Crystal & Symmetry & System & Method & Remark & Result & experiment \\
\hline
MnS$_{2}$ & Fd$\bar{3}$m & - & PBEsol & doubtful: it includes the strain energy of another functional's geometry & formation energy -0.58 eV per atom & MnS2 (Pa-3): formation enthalpy = -225.71 kJ/mol (298 K) \\
Sr6SiGeO2 & Pmma & +2.4% biaxial strain in the (001) plane & PBE & doubtful: the gap is so narrow that the bands may be inverted & reciprocal of the direction-averaged inverse hole effective mass 0.121 m_0 & - \\
Mo$_{4}$SSe$_{7}$ & Pm & -1% [100] uniaxial strain & rVV10 & doubtful & electron effective mass m* 0.60 m_0 & - \\
fluorite-type AuGa$_{2}$ & - & - & CHGNet 0.3.0 (machine-learned potential) & - & cell volume per atom 20.0 Å3/atom & volume = 18.57 Å³/atom (diffraction) \\
HfS$_{2}$Se$_{2}$Sn & - & nanosheet, in-plane uniaxial ε = +3%, ⊥ shortest lattice translation, other dimensions kept constant & PBEsol & - & E(ε) − E(0) 6.260 meV per atom; 2D uniaxial stress σ (positive in tension) 1.555 N/m & - \\
Au$_{2}$LiSb$_{2}$ & I4/mmm & under 0.5 GPa pressure & PBEsol & - & D(E) averaged from about 0.2 eV below to about 0.2 eV above E$_{F}$ 0.290 states/eV per atom & - \\
Ba$_{2}$O$_{6}$PbTi & Fm$\bar{3}$m & - & LDA & - & electron effective mass m* 0.36 m_0 & - \\
In4Ga2P5As & Pm & -1% biaxial strain in the (100) plane & PBE & - & cell volume per atom 24.7 Å3/atom & - \\
Ag$_{2}$SnTe$_{4}$Zn & I$\bar{4}$2m & -4.5% [001] uniaxial strain & PBEsol & - & cell volume per atom 30.8 Å3/atom & - \\
γ-CuTi & P4/nmm & under 6 GPa pressure & PET-MAD-S 1.6 (machine-learned potential) & - & wavenumber of the lowest-lying optical phonon at the Brillouin zone centre (negative if imaginary) 189.4 cm⁻¹ & - \\
AsIn$_{2}$P & P3m1 & - & LDA & - & cell volume per atom 26.1 Å3/atom & - \\
Nb4Co7Ge6 & Im-3m & - & PBEsol & - & density 9.049 g/cm^3; mean nearest-neighbour (NN) spacing 2.464 Å; a 7.650 Å; mean bond length between the Nb site and its 12 nearest neighbours 2.726 Å & - \\
perovskite AlCTi$_{3}$ & - & under 6 GPa pressure & PBEsol & - & cell volume per atom 13.7 Å3/atom & - \\
CGeSi$_{2}$ & I$\bar{4}$2d & (100)-plane biaxial strain: -1.5% & PBEsol & without LO-TO splitting & highest phonon wavenumber at q = 0 (without LO–TO splitting) 727 cm⁻¹ & - \\
C$_{2}$MoSi & P$\bar{4}$m2 & (001)-plane biaxial strain: +1% & PET-OMAD-S (machine-learned potential) & - & cell volume per atom 11.6 Å3/atom & - \\
gamma-O$_{3}$W & - & -2% [010] uniaxial strain & PBEsol & - & E(ε) − E(0) 2.042 meV per atom; σ (uniaxial, tension positive) -2.299 GPa & - \\
O$_{5}$WZr & I4mm & - & vdW-DF-cx & - & calculated smallest direct gap 1.272 eV & - \\
Al$_{2}$CuNi & P2/m & - & PBEsol & - & cell volume per atom 12.7 Å3/atom & - \\
NZr & P6$_{3}$/mmc & (0001)-plane biaxial strain: -1.5% & WC & - & D(E) averaged from about 0.2 eV below to about 0.2 eV above E$_{F}$ 0.280 states/eV per atom; E(ε) − E(0) 9.969 meV per atom; half-trace of the in-plane stress tensor (compression negative) -8.977 GPa & - \\
K2NiF4-type O$_{4}$SnSr$_{2}$ & I4/mmm & - & PBE & without LO-TO splitting & highest phonon wavenumber at q = 0 (without LO–TO splitting) 628 cm⁻¹ & - \\
zinc-blende InSb & - & - & PBEsol & - & empirically estimated Vickers hardness 3.066 GPa; polycrystalline longitudinal elastic wave velocity v$_{l}$ 3.515 km s⁻¹; v$_{t}$ (polycrystal) 1.892 km s⁻¹; θ$_{D}$ from elastic constants 192.9 K & Knoop hardness = 223 kgf/mm² (zincblende, 300 K), longitudinal speed of sound = 3.59 km/s (293 K), transverse speed of sound = 1.91 km/s (293 K), Debye temperature = 203 K (zincblende, 300 K) \\
MgZnO2 & P4/mmm & +1.5% biaxial strain in the (001) plane, other dimensions held & PBEsol & - & ε$_{s}$ 19.0 & - \\
PtS$_{2}$ & P$\bar{3}$m1 & -1.5% [11$\bar{2}$0] uniaxial strain & PBE+D3(BJ) & without LO-TO splitting & highest phonon wavenumber at q = 0 (without LO–TO splitting) 333 cm⁻¹ & PtS2 (P-3m1): highest zone-centre phonon = 343 cm⁻¹ (film, Raman) \\
N$_{2}$NbZr & P4/mmm & - & PBE & without LO-TO splitting & highest phonon wavenumber at q = 0 (without LO–TO splitting) 509 cm⁻¹ & - \\